Calculated properties

YAl2Ge2 (P-3m1, no. 164)
functional: DFT-PBE
V/N: 21 Å³ per atom
experiment: volume 20.52 Å³/atom (diffraction)

LaYCF (R-3m, no. 166), 4/4 superlattice
functional: optB88-vdW
V/N: 18 Å³ per atom

NiCoSi (Pnma, no. 62)
functional: DFT-r2SCAN
density of states N(E) averaged over approximately EF ± 0.4 eV: 0.667 states/eV per atom

SnTe2, two-dimensional crystal, bilayer, one layer rotated by 180°, Te directly above Sn
functional: DFT (LDA)
remark: doubtful
density of states N(E) averaged over approximately EF ± 0.2 eV: 0.531 states/eV per atom

ZrSeTe, two-dimensional crystal, two monolayers stacked with a 180° twist, selenium above selenium
functional: PBE+D3(BJ)
remark: doubtful
E_vac − EF: 4.9 eV

AlBNAs (P-6m2)
functional: PBE+D3(BJ)
lattice parameter along the a axis: 3.256 angstrom
lattice constant c: 6.514 angstrom
D_calc: 3.517 g/cm³
nearest-neighbor distance averaged over all atoms: 1.880 angstrom
average nearest-neighbor distance around As (CN = 3): 1.880 angstrom

GaAlP2 (Pmc21)
functional: GFN1-xTB (tight binding)
V/N: 22 Å³ per atom

AuInSe2, sheet
functional: DFT (LDA)
remark: doubtful: it includes the strain energy of another functional's geometry
enthalpy of formation: -0.1 eV/atom

Co6NiPd (Pmm2, no. 25), 1/1 superlattice
functional: SevenNet-l3i5 (machine-learned potential)
V/N: 12 Å³ per atom

PtAu (P4/mmm, no. 123), 1/1 superlattice
functional: WC
calculated band-gap energy: 0.0 eV
experiment: Au0.5Pt0.5 (alloy): band gap 0 eV (metallic, no gap)

CuNiMnIn (P4/nmm), 1 + 1 superlattice
functional: PW91
magnetic moment per atom: 1.0 Bohr magnetons per atom

CoNiAsP (P3m1), 1 + 1 superlattice
functional: DFT-PBEsol
density of states N(E) averaged over approximately EF ± 0.4 eV: 0.636 states/eV per atom

Ta2NbCrP4 (Pmn21), 2 + 2 superlattice
functional: PET-OMat-S (machine-learned potential)
enthalpy of formation: -0.8 eV/atom

MgLaScO4 (I4mm), 1 + 1 superlattice
functional: DFT-r2SCAN
D_calc: 5.265 g/cm³
nearest-neighbor distance averaged over all atoms: 1.982 angstrom
lattice parameter along the a axis: 3.809 angstrom
lattice constant c: 11.83 angstrom
average nearest-neighbor distance around La (CN = 9): 2.634 angstrom
average nearest-neighbor distance around Sc (CN = 9): 2.506 angstrom

InGaSTe, two-dimensional crystal, 2L, parallel, top-layer S over bottom-layer Ga
functional: r²SCAN+D3(BJ)-ATM
remark: doubtful
VBM depth below vacuum: 4.9 eV

MoS2, two-dimensional crystal, two monolayers stacked with a 180° twist, sulfur above sulfur
functional: DFT (LDA)
CBM depth below vacuum: 4.4 eV

WTe2, two-dimensional crystal, 180°-twisted bilayer with Te in the hollow position
functional: DFT-HSE06
calculated band-gap energy: 1.6 eV

Ti4CoNiCu2 (P4mm, no. 99), 1/1 superlattice
functional: PET-OMat-S (machine-learned potential)
isotropic shear modulus μ (Hill approximation): 60.77 GPa
Young's modulus (Voigt–Reuss–Hill average): 158.7 GPa
highest zone-center phonon frequency of the computed cell: 297.2 1/cm
ν_VRH: 0.306
polycrystalline longitudinal elastic wave velocity vl: 5.772 km s⁻¹
isotropic aggregate VS: 3.053 km s⁻¹

TaSnS2 (P6_3/mmc, no. 194)
functional: DFT-PBEsol
density of states N(E) averaged over approximately EF ± 0.4 eV: 0.294 states/eV per atom

HfZrNb2Se8 (P2/m, no. 10)
functional: DFT (LDA)
remark: doubtful: it includes the strain energy of another functional's geometry
enthalpy of formation: -1.1 eV/atom

FePtNi2 (P2/m, no. 10)
functional: DFT-PBE
magnetic moment per atom: 1.1 Bohr magnetons per atom

Ca4AsPO (I4mm, no. 107), 1/1 superlattice
functional: MACE-MPA-0 (machine-learned potential)
incompressibility: 57 GPa

Zr2NiPtGe2 (P-4m2, no. 115), 1/1 superlattice
functional: PET-OMat-S (machine-learned potential)
incompressibility: 140 GPa

Hf2S2TeSe (P3m1, no. 156), 4/4 superlattice
functional: PBE+D3(BJ)
density of states N(E) averaged over approximately EF ± 0.4 eV: 0.163 states/eV per atom